| formula | symmetry | functional | remark | result | experiment |
|---|---|---|---|---|---|
| V2FeO6 | C2/c | r2SCANh | - | largest local moment 3.50 Bohr magnetons; magnetisation μ0M 0.00 T; energy by which FM order is favored over the best competing order -4 meV per magnetic atom | - |
| MnNbB4 | P6/mmm | r²SCAN | - | largest local moment 2.86 Bohr magnetons; magnetisation μ0M 0.63 T; abs(P(EF)) 3 %; energy by which FM order is favored over the best competing order 9 meV per magnetic atom | - |
| Ga4NiCu9Li2S16 | Pm | r²SCAN | the magnetic order is undecided | largest local moment 0.95 Bohr magnetons; magnetisation μ0M 0.03 T; abs(P(EF)) 10 %; energy by which FM order is favored over the best competing order 0.0 meV per magnetic atom | - |
| Fe2Ca11N10 | Cm | r²SCAN | the magnetic order is undecided | largest local moment 1.47 Bohr magnetons; magnetisation μ0M 0.00 T; energy by which FM order is favored over the best competing order -1 meV per magnetic atom | - |
| Rh3AlCo2Se2S6 | R-3m | r2SCAN+rVV10 | - | largest local moment 2.18 Bohr magnetons; magnetisation μ0M 0.00 T; energy by which FM order is favored over the best competing order -61 meV per magnetic atom | - |
| BaSrMn2O6 | Fm-3m | r2SCAN+U | - | largest local moment 2.55 Bohr magnetons; magnetisation μ0M 0.00 T; energy by which FM order is favored over the best competing order -54 meV per magnetic atom | - |
| tantalum diboride (TaB2) | P63/mmc | r²SCAN | the magnetic order is undecided | largest local moment 0.20 Bohr magnetons; magnetisation μ0M 0.25 T; abs(P(EF)) 60 % | - |
| VAl2O4 | Imma | r2SCAN+U | - | largest local moment 2.13 Bohr magnetons; magnetisation μ0M 0.00 T; energy by which FM order is favored over the best competing order -229 meV per magnetic atom | - |
| V7Ti | Im-3m | r²SCAN | - | largest local moment 1.32 Bohr magnetons; magnetisation μ0M 0.00 T; abs(P(EF)) 0.00 % | - |
| NiMnAs | Pnma | r²SCAN | - | largest local moment 3.92 Bohr magnetons; magnetisation μ0M 1.12 T; abs(P(EF)) 78 %; energy by which FM order is favored over the best competing order 18 meV per magnetic atom | - |
| Al4Zr2Ho3 | P63/mcm | r²SCAN | 4f moments left out | largest local moment 0.65 Bohr magnetons; magnetisation μ0M 0.17 T; abs(P(EF)) 9 %; energy by which FM order is favored over the best competing order 28 meV per magnetic atom | - |
| Mn5SiB2 | I4/mcm | r²SCAN | - | largest local moment 2.39 Bohr magnetons; magnetisation μ0M 1.39 T; abs(P(EF)) 44 %; energy by which FM order is favored over the best competing order 56 meV per magnetic atom | saturation moment per atom 0.7662 μB (polycrystal, 5 K, SQUID magnetometry) |
| CaMnAlF7 | P2/m | r2SCAN+U | - | largest local moment 4.22 Bohr magnetons; magnetisation μ0M 0.00 T; energy by which FM order is favored over the best competing order -1 meV per magnetic atom | - |
| ZnCo7B4 | Amm2 | r²SCAN | the magnetic order is undecided | largest local moment 1.46 Bohr magnetons; magnetisation μ0M 0.00 T; abs(P(EF)) 0.00 %; energy by which FM order is favored over the best competing order -1 meV per magnetic atom | - |
| MoNaO3 | P-1 | r²SCAN | the magnetic order is undecided | largest local moment 0.48 Bohr magnetons; magnetisation μ0M 0.18 T; energy by which FM order is favored over the best competing order 1 meV per magnetic atom | - |
| In2Ag3Mg4Sc | P4/mmm | r²SCAN | the magnetic order is undecided | largest local moment 0.40 Bohr magnetons; magnetisation μ0M 0.00 T; abs(P(EF)) 0.00 %; energy by which FM order is favored over the best competing order -1 meV per magnetic atom | - |
| Cd3NbTi2 | Amm2 | r²SCAN | - | largest local moment 0.59 Bohr magnetons; magnetisation μ0M 0.00 T; abs(P(EF)) 0.00 %; energy by which FM order is favored over the best competing order -12 meV per magnetic atom | - |
| O1-cobalt(IV) oxide | P-3m1 | r2SCAN+U | - | largest local moment 1.04 Bohr magnetons; magnetisation μ0M 0.00 T; energy by which FM order is favored over the best competing order -18.4 meV per magnetic atom | - |
| HfTa3Fe5Sb4 | R3m | r²SCAN | - | largest local moment 2.28 Bohr magnetons; magnetisation μ0M 0.15 T; abs(P(EF)) 75 %; energy by which FM order is favored over the best competing order 9 meV per magnetic atom | - |
| Fe6Si2B | P-62m | r²SCAN | - | largest local moment 2.45 Bohr magnetons; magnetisation μ0M 1.61 T; abs(P(EF)) 47 %; energy by which FM order is favored over the best competing order 61 meV per magnetic atom | - |
| Zn2CrSe3 | Imm2 | r²SCAN | - | largest local moment 3.48 Bohr magnetons; magnetisation μ0M 0.33 T; abs(P(EF)) 100 %; energy by which FM order is favored over the best competing order 17 meV per magnetic atom | - |
| Ta2Ti2MgCu2O12 | Pnnn | r2SCAN+U | - | largest local moment 0.69 Bohr magnetons; magnetisation μ0M 0.00 T; energy by which FM order is favored over the best competing order -5 meV per magnetic atom | - |
| tricobalt boride (Co3B) | Pnma | r²SCAN | - | largest local moment 1.52 Bohr magnetons; magnetisation μ0M 1.34 T; abs(P(EF)) 62 % | ordered moment 1.116 μB (for Co, saturation magnetization), saturation moment per atom 0.84 μB (printed per 3d atom) |
| LNO327 (La3Ni2O7) | Cmcm | r2SCAN+U | the magnetic order is undecided | largest local moment 1.43 Bohr magnetons; magnetisation μ0M 0.23 T; abs(P(EF)) 100 %; energy by which FM order is favored over the best competing order 0.0 meV per magnetic atom | ordered moment 0.66 μB (powder, for Ni, 4 K, muon spin rotation) |